## LiCdAs (R-3m)
r²SCAN+rVV10 results
remark: without LO-TO splitting
maximum zone-center phonon frequency (no LO-TO splitting): 335 cm⁻¹

## La3In2 (#139)
r2SCAN results
remark: doubtful: it relaxed to a cell whose proportions differ from the given one's by over 8%; without LO-TO splitting
maximum zone-center phonon frequency (no LO-TO splitting): 108 cm⁻¹

## Cs2GeP2 (Ibam), -3.6% biaxial strain in the (100) plane, other dimensions held
PET-MAD-S 1.6 (machine-learned potential) results
remark: without LO-TO splitting
maximum zone-center phonon frequency (no LO-TO splitting): 375 cm⁻¹

## antiperovskite Sr3PbO (Pm-3m)
PBEsol results
remark: without LO-TO splitting
maximum zone-center phonon frequency (no LO-TO splitting): 239 cm⁻¹

## FePt2Pd (P4/mmm)
HSE06 results
remark: not the ground state; without LO-TO splitting
maximum zone-center phonon frequency (no LO-TO splitting): 256 cm⁻¹

## InBi (P4/nmm)
PET-OMat-S (machine-learned potential) results
remark: without LO-TO splitting
maximum zone-center phonon frequency (no LO-TO splitting): 129 cm⁻¹

## Ag2Pd3Zn (P4/mmm)
HSE06 results
remark: without LO-TO splitting
maximum zone-center phonon frequency (no LO-TO splitting): 206 cm⁻¹

## wolframite-type MgWO4 (P2/c), -2% biaxial strain in the (001) plane
PBEsol results
remark: without LO-TO splitting
maximum zone-center phonon frequency (no LO-TO splitting): 921 cm⁻¹
experiment: unstrained MgWO4 (P2/c): highest zone-centre phonon 917 cm⁻¹ (Raman spectroscopy)

## Pb2GeTe2F2 (#115), lattice fixed to that of Ba2GeTe2F2
HSE06 results
remark: without LO-TO splitting
maximum zone-center phonon frequency (no LO-TO splitting): 200 cm⁻¹

## Ba2LuPO6 (#225), +1.6% biaxial strain parallel to (001), zero out-of-plane strain
HSE06 results
remark: without LO-TO splitting
maximum zone-center phonon frequency (no LO-TO splitting): 748 cm⁻¹

## TiMo2S5Se (P3m1)
GFN1-xTB (tight binding) results
remark: doubtful: it relaxed to a cell whose proportions differ from the given one's by over 8%; without LO-TO splitting
maximum zone-center phonon frequency (no LO-TO splitting): 393 cm⁻¹

## BaSiF6 (#166), under uniaxial strain of +3% in the [0001] direction
LDA results
remark: without LO-TO splitting
maximum zone-center phonon frequency (no LO-TO splitting): 731 cm⁻¹

## Ga2S2Te (I41md), +0.75% biaxial strain in the (110) plane
PBEsol results
remark: without LO-TO splitting
maximum zone-center phonon frequency (no LO-TO splitting): 373 cm⁻¹

## CsAg2RhF6 (#148), under uniaxial strain of +0.8% in the [11-20] direction
r2SCAN results
remark: without LO-TO splitting
maximum zone-center phonon frequency (no LO-TO splitting): 515 cm⁻¹

## Sr3NbSn2O9 (#164)
MACE-MPA-0 (machine-learned potential) results
remark: without LO-TO splitting
maximum zone-center phonon frequency (no LO-TO splitting): 658 cm⁻¹

## GaAl3P3Sb (#8), uniaxially strained by -3% along [010], zero transverse strain
PBEsol results
remark: without LO-TO splitting
maximum zone-center phonon frequency (no LO-TO splitting): 434 cm⁻¹